DFT results

| compound | space group | case | theory | remark | result | lab value |
|---|---|---|---|---|---|---|
| Pt₄Na₇Sb | R3 | - | PET-MAD-S 1.6 (machine-learned potential) | - | volume 25.5 Å³ per atom | - |
| Ag₃Fe | Fm3̄m | - | r²SCAN | - | magnetic moment 0.78 μB per atom | - |
| Ba₂TiVS₆ | P3̄m1 | (0001) in-plane biaxial strain of -2% | GGA-PBE | - | lattice constant a 6.651 Å; lattice constant c 5.703 Å; density 4.300 g/cm³; mean distance to the nearest neighbour 2.571 Å; shortest distance from Ba to its first shell of neighbours 3.326 Å; longest distance from Ba to its first shell of neighbours 3.487 Å | - |
| willemite-II silicon nitride | - | at 20 gigapascals | GFN1-xTB (tight binding) | - | volume 9.6 Å³ per atom | Si3N4 (P63/m) at ambient pressure: volume = 10.39 Å³/atom (150 K, diffraction) |
| YSc₃Al₃N₇ | R3m | - | GGA-PBEsol | - | theoretical band gap 0.18 eV | - |
| Ce₃Sn | Pm3̄m | cell parameters taken from La₃Sn | WC | - | magnetic moment 0.92 μB per atom | - |
| Cu | Fm-3m | - | r²SCAN | - | density of states within about 0.2 eV of the Fermi level 0.285 states/eV per atom; mean Fermi velocity 11.64 10⁵ m/s | - |
| ZrMoN₂ | P4/mmm | - | MACE-MPA-0 (machine-learned potential) | without LO-TO splitting | highest zone-center phonon 419 cm⁻¹ | - |